Simulation summary

At the DFT-PBEsol level, LuNbC2 (space group R-3m) shows a formation energy from the elements of -0.62 eV/atom.
According to DFT-PBEsol, Nb2TiVSe8 (space group C2/m) has a net magnetization of 0.18 μ_B/atom.
At the WC level, Fe3Pt2Ni (space group P4/mmm) (remark: not the ground state) shows a mean atomic volume of 13.0 Å3/atom.
At the DFT-HSE06 level, cubic perovskite barium titanate shows a calculated direct band gap of 3.219 eV. In the lab, BaTiO3 (Pm-3m) shows a band gap of 3.41 eV (thermal gap from high-temperature equilibrium conductivity (above 600 C), conductivity minimum vs PO2).
According to DFT-r2SCAN, SnGeSi2O8 (space group P3) (under biaxial strain of +1.6% in the (0001) plane) has a directional harmonic mean hole mass ⟨1/mh*⟩⁻¹ of 2.613 m₀, an energy difference ΔE with respect to the unstrained lattice of 1.122 meV per atom and a mean in-plane stress σ∥ (positive = tensile) of 0.913 GPa.
According to PBEsol+D3(BJ)+U, CdZnSSe (space group P3m1) (under biaxial strain of -2.25% in the (0001) plane) has a mean atomic volume of 21.6 Å3/atom.
At the DFT-r2SCAN level, ZrHf3Si4 (space group Cmc21) shows a mass per unit volume of 8.985 g/cm^3, a nearest-neighbor distance averaged over all atoms of 2.579 Å, a lattice parameter a of 7.554 Å, a cell length b of 10.49 Å, a cell parameter along the c axis of 6.895 Å and an average distance from the Hf site to its 7 nearest neighbors of 2.753 Å.
According to PBE+D3(BJ), WMo2ReS8 (space group Pmm2) (+1.5% uniaxial strain along [001], other dimensions held) has a density of states N(E) averaged over approximately EF ± 0.4 eV of 0.235 states/eV per atom, an energy difference ΔE with respect to the unstrained lattice of 2.189 meV per atom and a uniaxial stress (tension positive) of 2.795 GPa.
According to WC, SnGeSe2 (space group R-3m) (under biaxial strain of +1.5% in the (11-20) plane) has a calculated Eg of 0.00 eV.
At the LAK level, LaLuSc2O6 (space group P-3m1) (-0.5% biaxial strain in the (0001) plane) shows a directional harmonic mean hole mass ⟨1/mh*⟩⁻¹ of 2.004 m₀.
At the DFT-PBE level, Hf4TiO10 (space group C2/m) (remark: doubtful) shows a directional harmonic mean hole mass ⟨1/mh*⟩⁻¹ of 0.723 m₀.
According to RPBE, wurtzite zinc sulfide has a mean atomic volume of 20.9 Å3/atom. In experiments on it, the volume is 19.81 Å³/atom (diffraction).
According to DFT-PBE, Cu2InScO4 (space group P-3m1) (+0.75% biaxial strain in the (11-20) plane) has a lattice parameter a of 3.315 Å, a cell parameter along the c axis of 11.67 Å, a mass per unit volume of 5.282 g/cm^3, a nearest-neighbor distance averaged over all atoms of 1.936 Å, a distance from copper to the closest atom in its first coordination shell of 1.848 Å and a distance from copper to the furthest atom in its first coordination sphere of 1.868 Å.
According to DFT-PBE, Sc3InN4 (space group R-3m) ([1-100] axis strained uniaxially by -1.5%) has a mean transverse strain ε_trans of 0.326 %.
According to optB88-vdW, cubic strontium hafnate ([110] axis strained uniaxially by -0.8%) has an energy difference ΔE with respect to the unstrained lattice of 0.676 meV per atom and a uniaxial stress (tension positive) of -1.949 GPa.
According to MACE-MPA-0 (machine-learned potential), TiPt3Si3Ge (space group Pm) ([010] axis strained uniaxially by -1%) has an energy difference ΔE with respect to the unstrained lattice of 0.337 meV per atom and a uniaxial stress (tension positive) of -0.679 GPa.
According to DFT (LDA), a two-dimensional crystal of MoTe2 (molybdenum ditelluride) (uniaxially strained in-plane by +1.6%, normal to a shortest lattice vector, remaining dimensions unchanged) (remark: without LO-TO splitting) has a highest Γ-point phonon frequency of 294 1/cm.
According to PBE+U, Gd2Ir15Au2 (space group R-3m) has a mean atomic volume of 16.8 Å3/atom.
According to PW91, TaSi (space group Cmmm) has a density of states N(E) averaged over approximately EF ± 0.2 eV of 0.419 states/eV per atom and an average Fermi velocity of 8.116 10⁵ m/s.
According to DFT-PBE, Sn2CdTe3 (space group P-3m1) (on the lattice of Sn2GeTe3) (remark: doubtful) has a density of states N(E) averaged over approximately EF ± 0.2 eV of 0.113 states/eV per atom.
According to DFT (LDA), 2H-WSe2 (space group P63/mmc) (+0.5% biaxial strain in the (0001) plane) has a lowest zone-center optical phonon frequency (negative if imaginary) of 24.49 1/cm, an average high-frequency dielectric constant of 12.93 and a n_avg (long-wavelength limit, mean over directions) of 3.596. Experimentally, unstrained WSe2 (P63/mmc) has a refractive index of 4.5.
At the DFT (LDA) level, SiC (space group P63/mmc) shows a mean atomic volume of 16.3 Å3/atom. As measured, SiC (R3m) has a volume of 10.33 Å³/atom (diffraction).
At the DFT-r2SCAN level, Ga5PAs4 (space group R3m) (under biaxial strain of +1.5% in the (0001) plane) shows an electron effective mass of 0.07 m₀.
According to AM05, HfWO5 (space group I4mm) has a formation energy from the elements of -2.64 eV/atom.